Simulation summary

Q: What does HISS give for Pb6SeSTe4 (C2/m)?
A: The computed electronic band gap is 1.11 eV.

Task: estimate the LDA result for ordered Na0.5Li0.5NbS2 (P-3m1, trigonal).
Answer: computed electronic band gap 0.60 eV

Q: What does MN15 give for Na4H2ClBr (P2/m, monoclinic) (at p = 6 GPa)?
A: The computed electronic band gap is 6.71 eV.

Q: What does r²SCAN give for Cu2MgGeTe2Se2 (Fmm2, orthorhombic)?
A: The computed electronic band gap is 0.28 eV.

Q: What does HSE give for wurtzite GaN (+3% shear deformation between [0001] and [1-100])?
A: The computed electronic band gap is 3.12 eV.
Experimentally, unstrained GaN (P63mc) has a band gap of 3.39 eV (bulk).

Task: estimate the GGA-PBEsol result for LaAsO4 (I4_1/amd, tetragonal) (in the unit cell of InAsO4).
Answer: computed electronic band gap 4.89 eV

Q: What does HSE give for MgAg2I4 (P-42m, tetragonal)?
A: The computed electronic band gap is 3.40 eV.

Task: estimate the HSE result for AlSiCN (P3m1, trigonal) (-1.2% (0001) biaxial strain).
Answer: computed electronic band gap 4.34 eV

Task: estimate the HSE result for LaNi2Ga (P63/mmc).
Answer: computed electronic band gap 0.00 eV

Task: estimate the revTPSS result for 2H-GaAs.
Answer: computed electronic band gap 0.66 eV
When GaAs (phase not stated) is measured, the band gap is 1.42 eV (298 K, direct, intrinsic).

Q: What does HSE06+D3(BJ) give for MoNbSe3Te (P3m1, trigonal) (-3% (0001) biaxial strain)?
A: The computed electronic band gap is 0.00 eV.

Q: What does RS-DDH give for Ta2Sr2O7 (Cmcm, orthorhombic)?
A: The computed electronic band gap is 5.17 eV.
Measurements on Ta2Sr2O7 (Cmcm) find a band gap of 4.6 eV (powder).

Task: estimate the GGA-PBEsol result for Ti2TaNb3 (P3m1).
Answer: computed electronic band gap 0.00 eV

Q: What does vdW-DF-cx give for palmierite-type V2Sr3O8?
A: The computed electronic band gap is 3.65 eV.
Measurements on it find a band gap of 3.45 eV (powder, 295 K, UV-visible diffuse reflectance).

Task: estimate the LDA result for TaCoO3 (R-3, rhombohedral) (in the unit cell of CoVO3).
Answer: computed electronic band gap 0.00 eV

Q: What does HSE06+D3(BJ) give for AsF4 (P1, triclinic) (at p = 1.5 GPa)?
A: The computed electronic band gap is 6.62 eV.